crystal	symmetry	case	expt.	functional	result
bismuth oxyselenide	I4/mmm	biaxially strained by +0.75% in the (001) plane	unstrained Bi2O2Se (I4/mmm): electron mass 0.37 m_e (along c)	r2SCAN meta-GGA	effective mass of electrons 0.18 m₀
zinc-blende gallium arsenide	-	shear strain of +0.75% between the [110] and [001] directions	-	DFT (PBEsol)	average distance from each atom to its closest neighbor 2.460 Å; minimum first-shell distance around As 2.460 Å; longest As bond length in the first coordination shell 2.468 Å